α-Sr2VO4 (I4/mmm): theory against experiment

Highest zone-center phonon (calculated without LO-TO splitting)
- calculated, PET-OMat-S (machine-learned potential): 581.1 cm⁻¹
- calculated, PBEsol+U: 587 cm⁻¹
- calculated, r2SCAN+U: 594 cm⁻¹
- calculated, SevenNet-l3i5 (machine-learned potential): 554 cm⁻¹
- calculated, DFT (PBEsol): 577.2 cm⁻¹
- calculated, MACE-MPA-0 (machine-learned potential): 455.3 cm⁻¹
- calculated, DFT (r2SCAN): 568.1 cm⁻¹
- lab: 605 cm⁻¹ (polycrystal, 280 K, Lorentz fit to infrared reflectivity)
- lab: 612 cm⁻¹ (tetragonal K2NiF4-type, ceramic, 13 K, infrared reflectivity)

Volume
- calculated, CHGNet 0.3.0 (machine-learned potential): 13.69 Å³/atom
- calculated, DFT (PBE): 13.34 Å³/atom
- calculated, revPBE: 13.71 Å³/atom
- calculated, MACE-MPA-0 (machine-learned potential): 13.74 Å³/atom
- calculated, TM: 13.19 Å³/atom
- calculated, r2SCAN+U+rVV10: 13.26 Å³/atom
- calculated, DFT (r2SCAN): 13.09 Å³/atom
- calculated, DFT (PBEsol): 12.87 Å³/atom
- calculated, r2SCANh: 13.23 Å³/atom
- calculated, SevenNet-0 (machine-learned potential): 13.67 Å³/atom
- calculated, SevenNet-l3i5 (machine-learned potential): 13.97 Å³/atom
- calculated, SCAN: 12.95 Å³/atom
- calculated, r2SCAN+rVV10: 12.94 Å³/atom
- calculated, hybrid DFT (HSE06): 13.24 Å³/atom
- lab: 13.22 Å³/atom (diffraction)

Bulk modulus
- calculated, r2SCAN+rVV10: 153 GPa
- calculated, DFT (r2SCAN): 148 GPa
- calculated, r2SCAN+U: 131 GPa
- lab: 135 GPa (powder, Vinet fit)